First-principles data

PBEsol predicts that ZrHf2Ru in P4mm (on the lattice of ZrTa2Ru) has an ab-plane electron-phonon resistivity at 300 K of 23.69 uOhm cm, a phonon-limited resistivity along the c axis at 300 K of 37.92 uOhm cm, a λ_ep of 0.759 and a mean free path of electrons at 300 K of 3.123 nm. r2SCAN predicts that Cu6ZnGa in P-6m2 has an ab-plane electron-phonon resistivity at 300 K of 5.155 uOhm cm, a phonon-limited resistivity along the c axis at 300 K of 3.528 uOhm cm, a λ_ep of 0.242 and a mean free path of electrons at 300 K of 20.75 nm. PBEsol predicts that Au5Ag in P-6m2 has an ab-plane electron-phonon resistivity at 300 K of 2.731 uOhm cm, a phonon-limited resistivity along the c axis at 300 K of 4.008 uOhm cm, a λ_ep of 0.200 and a mean free path of electrons at 300 K of 29.82 nm. PBEsol gives BaIr2P2 in I4/mmm an ab-plane electron-phonon resistivity at 300 K of 36.99 uOhm cm, a phonon-limited resistivity along the c axis at 300 K of 35.12 uOhm cm, a λ_ep of 0.573 and a mean free path of electrons at 300 K of 4.249 nm. Experiment gives PdCoO2 (R-3m) at ambient pressure a resistivity of 1070 μΩ cm (single crystal, along c, 300 K). Experiment gives PdCoO2 (R-3m) at ambient pressure a resistivity of 3.65 μΩ cm (in the basal plane, 300 K, four top contacts). PBEsol gives delafossite PdCoO2 in R-3m (at 7.5 gigapascals) an ab-plane electron-phonon resistivity at 300 K of 2.397 uOhm cm, a phonon-limited resistivity along the c axis at 300 K of 561.5 uOhm cm, a λ_ep of 0.048 and a mean free path of electrons at 300 K of 58.97 nm. r2SCAN gives MgLaAuGe2 in I-4m2 an ab-plane electron-phonon resistivity at 300 K of 125.1 uOhm cm, a phonon-limited resistivity along the c axis at 300 K of 63.46 uOhm cm, a λ_ep of 1.158 and a mean free path of electrons at 300 K of 2.587 nm. r2SCAN predicts that Ti2TaB6 in P6/mmm has an ab-plane electron-phonon resistivity at 300 K of 5.314 uOhm cm, a phonon-limited resistivity along the c axis at 300 K of 5.290 uOhm cm, a λ_ep of 0.259 and a mean free path of electrons at 300 K of 19.15 nm. r2SCAN gives CaLaSe2 in P4/mmm an ab-plane electron-phonon resistivity at 300 K of 17.97 uOhm cm, a phonon-limited resistivity along the c axis at 300 K of 18.61 uOhm cm, a λ_ep of 0.226 and a mean free path of electrons at 300 K of 11.72 nm. PBEsol gives Hf2CS in R3m (remark: doubtful) an ab-plane electron-phonon resistivity at 300 K of 26.93 uOhm cm, a phonon-limited resistivity along the c axis at 300 K of 52.20 uOhm cm, a λ_ep of 0.102 and a mean free path of electrons at 300 K of 25.88 nm. PBEsol predicts that Hf3ZrN2S2 in P3m1 (at the lattice parameters of Hf3ZrC2S2) has an ab-plane electron-phonon resistivity at 300 K of 22.10 uOhm cm, a phonon-limited resistivity along the c axis at 300 K of 53.93 uOhm cm, a λ_ep of 0.643 and a mean free path of electrons at 300 K of 4.549 nm. r2SCAN predicts that PtTeSe in P3m1 has an ab-plane electron-phonon resistivity at 300 K of 49.70 uOhm cm, a phonon-limited resistivity along the c axis at 300 K of 50.34 uOhm cm, a λ_ep of 0.314 and a mean free path of electrons at 300 K of 9.063 nm. r2SCAN gives Zr3Mo3N4 in R32 an ab-plane electron-phonon resistivity at 300 K of 85.37 uOhm cm, a phonon-limited resistivity along the c axis at 300 K of 67.94 uOhm cm, a λ_ep of 0.683 and a mean free path of electrons at 300 K of 2.255 nm. r2SCAN predicts that WRhPtNi in I-4m2 has an ab-plane electron-phonon resistivity at 300 K of 13.89 uOhm cm, a phonon-limited resistivity along the c axis at 300 K of 11.28 uOhm cm, a λ_ep of 0.283 and a mean free path of electrons at 300 K of 8.732 nm. r2SCAN gives Hf2InN in P63/mmc an ab-plane electron-phonon resistivity at 300 K of 22.20 uOhm cm, a phonon-limited resistivity along the c axis at 300 K of 28.22 uOhm cm, a λ_ep of 0.373 and a mean free path of electrons at 300 K of 7.640 nm. r2SCAN predicts that BaZnIn3 in I4mm has an ab-plane electron-phonon resistivity at 300 K of 16.93 uOhm cm, a phonon-limited resistivity along the c axis at 300 K of 32.40 uOhm cm, a λ_ep of 0.419 and a mean free path of electrons at 300 K of 9.411 nm. r2SCAN gives NbTi3C2N2 in I4/mmm (on the lattice of HfTi3C2N2) an ab-plane electron-phonon resistivity at 300 K of 27.41 uOhm cm, a phonon-limited resistivity along the c axis at 300 K of 41.15 uOhm cm, a λ_ep of 0.808 and a mean free path of electrons at 300 K of 3.317 nm.